Computed values

Q: What does DFT (r2SCAN) give for CTa (P6$_3$mc)?
A: The cell volume per atom is 14.0 Å³ per atom.
Experiment gives CTa (Fm-3m) a volume of 11.04 Å³/atom (diffraction).

Q: What does PET-OMAD-S (machine-learned potential) give for AlAs$_3$Ga$_2$ (Imm2) ((001) in-plane biaxial strain of -0.75%)?
A: The cell volume per atom is 22.6 Å³ per atom.

Q: What does SevenNet-l3i5 (machine-learned potential) give for Ba2TiZrO6 (P4/mmm)?
A: The cell volume per atom is 14.3 Å³ per atom.

Task: estimate the DFT (LDA) result for Pb2SSe (R-3m).
Answer: cell volume per atom 26.2 Å³ per atom

Task: estimate the GFN1-xTB (tight binding) result for MoS$_2$Se$_2$W (P-6m2) ((0001) in-plane biaxial strain of +3%) (remark: doubtful: it relaxed to a cell whose proportions differ from the given one's by over 8%).
Answer: cell volume per atom 19.1 Å³ per atom

Q: What does PET-OMat-S (machine-learned potential) give for ordered Hf$_{0.5}$Zr$_{0.5}$O$_2$ (Pc) ((010) in-plane biaxial strain of -1%)?
A: The cell volume per atom is 11.3 Å³ per atom.

Q: What does PBE+D3(BJ) give for AgI-IV?
A: The cell volume per atom is 30.1 Å³ per atom.
As measured, AgI (P6mm) has a volume of 34.45 Å³/atom (diffraction).

Task: estimate the SevenNet-l3i5 (machine-learned potential) result for Br$_{12}$Cs$_4$NbTl (R-3m).
Answer: cell volume per atom 41.2 Å³ per atom

Q: What does DFT (r2SCAN) give for PbSSeZn (P3m1) (pressurized to 1.5 GPa)?
A: The cell volume per atom is 27.3 Å³ per atom.

Q: What does PBE+U give for CrF$_7$K$_2$Rb (P4/mbm)?
A: The cell volume per atom is 17.1 Å³ per atom.

Q: What does DFT (r2SCAN) give for Mo$_3$Nb (Cmmm)?
A: The cell volume per atom is 16.2 Å³ per atom.

Task: estimate the DFT-PBEsol result for CNNbTa (Pm) (ε_[100] = +3%, uniaxial).
Answer: cell volume per atom 13.4 Å³ per atom